DFT results

According to AM05, ZrPdAl2 (Cmcm) has a cell volume per atom of 16.8 A^3/atom. In experiments on Si3N4 (P63/m) at ambient pressure, the volume is 10.42 Å³/atom (diffraction). According to PET-MAD-S 1.6 (machine-learned potential), beta-Si3N4 (at 3 GPa) has a cell volume per atom of 10.3 A^3/atom.